Calculated properties

V4Sn2C3Ge3 (P3m1) by rev-vdW-DF2 → density of states N(E) averaged over approximately E_F ± 0.4 eV 0.839 states/eV per atom, spin polarization around the Fermi energy 7.49 %, largest atomic spin magnetic moment 1.465 μ_B
ordered Ge0.9Si0.1 (R3m), (0001) biaxial strain, ε = -2.4% by LDA → volume per atom 20.7 Å³/atom
NbSi3C2Ge2 (P3m1) by LDA (remark: doubtful: it includes the strain energy of another functional's geometry) → ΔE_f 0.20 eV atom⁻¹
Sn5Cd3O8 (P4mm), on the lattice of Sn5Zn3O8 by rev-vdW-DF2 → density of states N(E) averaged over approximately E_F ± 0.4 eV 0.236 states/eV per atom
ordered Mg0.5Zn0.5O (P4mm), -1.5% [001] uniaxial strain by PBEsol → average Poisson strain 0.492 %
ordered InSe0.25S0.75 (Pm) by PBEsol → directional harmonic mean hole mass ⟨1/m_h*⟩⁻¹ 0.308 m_0
PdCo2Fe (P4/mmm) by PBEsol → magnetic moment per atom 1.61 μB/atom
tetragonal stannous fluoride, +1.5% [001] uniaxial strain by LDA → directional harmonic mean hole mass ⟨1/m_h*⟩⁻¹ 1.851 m_0
ZnLi6Cl8 (Fm-3m) by PBEsol (remark: doubtful) → directional harmonic mean hole mass ⟨1/m_h*⟩⁻¹ 1.500 m_0
Hf2NS (P4/mmm) by PET-OMAD-S (machine-learned potential) → ΔE_f -1.31 eV atom⁻¹
BaBiO2Cl (Cmcm), +2% biaxial strain in the (001) plane by PBE+D4 → calculated energy band gap 3.38 eV [observed: unstrained BaBiO2Cl (Cmcm): band gap 3.71 eV (powder, UV-vis diffuse reflectance)]
MgPbLi2P2O8 (P-3), under uniaxial strain of +1.6% in the [11-20] direction, other dimensions fixed by LDA → calculated energy band gap 4.55 eV
CdPbSSe (R3m) by PET-OMAD-S (machine-learned potential) (remark: without LO-TO splitting) → highest phonon wavenumber at q = 0 (without LO–TO splitting) 205 1/cm
m-hafnium oxide, +1.5% [100] uniaxial strain by PBE → average Poisson strain -0.396 %
cubic perovskite barium ruthenate (Pm-3m), shear strain of +0.75% between the [110] and [001] directions by PBEsol → mean distance to the closest neighbouring atom 2.154 Å, min. Ru–1NN distance 1.990 Å, maximum distance from Ru to its first-shell neighbors 1.990 Å
ScGe2SbSe5, ultrathin sheet, under an in-plane biaxial strain of +3% by PET-OMat-S (machine-learned potential) → E_strain 11.41 meV per atom, mean in-plane stress (σ_xx + σ_yy)/2 (negative in compression) 3.773 N/m
B3N2P (Imm2), -1.6% [100] uniaxial strain by r2SCAN → a 2.743 Å, unit-cell edge length b 8.425 Å, c-axis length 3.960 Å, density ρ 3.317 g/cm^3, mean distance to the closest neighbouring atom 1.645 Å, min. N–1NN distance 1.601 Å
tin selenide, ultrathin sheet by HSE06 → ionization potential 4.37 eV
CuPt-type In0.5Ga0.5P, (0001) biaxial strain, ε = +0.75% by GFN1-xTB (tight binding) → lowest ω_opt(Γ) (< 0 if imaginary) 54.53 1/cm
Bi2Sb4Se2Te7 (Cm), (100) biaxial strain, ε = +3% by PBE+D3(BJ) → maximum distance from Sb to its first-shell neighbors 3.222 Å, strain perpendicular to the (100) plane -1.290 %
Ni2Co3Si10 (C2/m), +1% [001] uniaxial strain by PBE → volume per atom 13.1 Å³/atom
BiAgEu (P63/mmc), (0001) biaxial strain, ε = +1% by PET-OMat-S (machine-learned potential) → E_strain 1.856 meV per atom, mean in-plane stress σ_∥ (positive = tensile) 1.038 GPa
GaCu2ScO4 (P-3m1) by r2SCAN (remark: without LO-TO splitting) → highest phonon wavenumber at q = 0 (without LO–TO splitting) 753 1/cm
PtHfS4 (P2/m), (001) biaxial strain, ε = +0.8% by PBE0+D3(BJ) (remark: doubtful: it includes the strain energy of another functional's geometry) → E_strain 2.112 meV per atom
CGeSi4 (Imm2) by PET-MAD-S 1.6 (machine-learned potential) → volume per atom 16.7 Å³/atom
Mo2W2Nb (Fmm2) by rSCAN → density of states N(E) averaged over approximately E_F ± 0.2 eV 0.448 states/eV per atom
ordered TiSi0.5Ge0.5 (Pmmm), (100) biaxial strain, ε = +2.4% by LDA → volume per atom 14.9 Å³/atom
Hf3N2O3 (Cmc21) by PBEsol → ΔE_f -2.77 eV atom⁻¹
GaAl2YN4 (Cmmm) by PET-OMAD-S (machine-learned potential) → volume per atom 10.2 Å³/atom
Pt2Co3 (C2/m), constrained to the Co3Ni2 lattice by PBEsol → density of states N(E) averaged over approximately E_F ± 0.2 eV 1.259 states/eV per atom, spin polarization around the Fermi energy 0.17 %, largest atomic spin magnetic moment 1.325 μ_B
Bi4Sb2Te9 (C2/m), -4.5% [010] uniaxial strain by SevenNet-0+D3(BJ) (machine-learned potential) → volume per atom 32.4 Å³/atom
Al2B3N5 (C2), (001) biaxial strain, ε = +3% by PBE0@PBE → calculated min. direct gap 5.868 eV